Sb₂OS₂ (P1̄) / HSE06+D3 / volume 20.7 Å³/atom; vs expt.: volume 21.36 Å³/atom (diffraction)
V₃C (C222₁) / r2SCAN / B0 228 GPa
Ga₂TcCl₆ (Fm3̄m) / r2SCAN / ΔEf -0.91 eV/atom
Sr₃Sc₄O₉ (R3) / r2SCAN / mass per unit volume 4.45 g/cc / E_hull (compound itself excluded from the hull) 39 meV/atom / cohesive energy (E_coh) 6.47 eV/atom
Cu₂ZnSiSe₂S₂(001) surface (C2) / r²SCAN+rVV10 / specific surface energy 0.80 J m⁻²
SrFeSbO₅ (C2/c) / r2SCAN / mass per unit volume 5.23 g/cc / E_hull (compound itself excluded from the hull) 16 meV/atom / cohesive energy (E_coh) 5.02 eV/atom
CoNb₃Se₆ (P6₃22) / r2SCAN / maximum atomic magnetic moment μ_max 2.12 μB / μ_0M_s 0.00 T / magnitude of the spin polarization at the Fermi level 0.00 % / energetic preference for ferromagnetism over the lowest-lying alternative ordering -16 meV per magnetic atom
MgInGaTe₄ (I4̄) / r2SCAN / volume 34.2 Å³/atom
LaCO (C2/m), (11-1) surface / band alignment in G0W0 (on r²SCAN's bands) / ionization energy (G0W0) 6.69 eV / G0W0 electron affinity 1.57 eV
Tl₂MnSnSe₄(110) surface (I4̄2m) / r2SCAN (remark: may be polar) / specific surface energy 0.45 J m⁻²
CdZnSeS(011̄8) surface (R3m) / r2SCAN / specific surface energy 0.34 J m⁻²
Cu₂BeSnSe₄ (I4̄), temperature: 300, grain: 20, mass of: Sn, mass: 64.0 / Boltzmann equation in r²SCAN+rVV10, with Sn's mass set to 64 / average lattice thermal conductivity at 300 K for a grain size of 20 nm (BTE, r2SCAN, atomic mass of one element modified) 1.46 W/(m·K)